{"formula": "HfMn2AsP", "sg": "P4/mmm", "case": "1 + 1 superlattice", "xc": "LDA (VWN)", "density of states within about 0.4 eV of the Fermi level [states/eV per atom]": 0.810}
{"formula": "CaIrO3-type magnesium metasilicate", "xc": "MACE-MPA-0 (machine-learned potential)", "volume [Å³/atom]": 8.4, "observed": "MgSiO3 (Pbca): volume = 10.41 Å³/atom (diffraction)"}